First-principles data

Compound; Symmetry; Theory; Result; expt.
tetragonal Ga2Zn4Te5; I41/amd; DFT-HSE06; "calculated Eg^dir 0.63 eV; calculated band gap with SOC 0.60 eV"; -
rhombohedral ZnN2O6; R-3; DFT-HSE06; calculated Eg^dir 5.19 eV; -
Tl12GeO4(TeO3)4; I-43m; DFT-HSE06; "calculated Eg^dir 2.68 eV; calculated band gap with SOC 2.54 eV; theoretical density 7.42 g/cc; formation energy ΔEcp relative to the most competing phases 117 meV per atom"; -
LaOI; P4/nmm; DFT-HSE06; "calculated Eg^dir 4.59 eV; calculated band gap with SOC 4.24 eV"; optical gap 4.82 eV (powder, diffuse reflectance edge)
CeTa3S6; P6322; DFT-HSE06; calculated Eg^dir 1.16 eV; -
rhombohedral AlMgAsSe; R3m; DFT-HSE06; "calculated Eg^dir 2.67 eV; calculated band gap with SOC 2.57 eV; theoretical density 3.47 g/cc; formation energy ΔEcp relative to the most competing phases 57 meV per atom"; -
In2SeS2; I41md; DFT-HSE06; calculated Eg^dir 2.70 eV; -
rhombohedral V6O7; R-3; DFT-r2SCAN; calculated Eg^dir 0.21 eV; -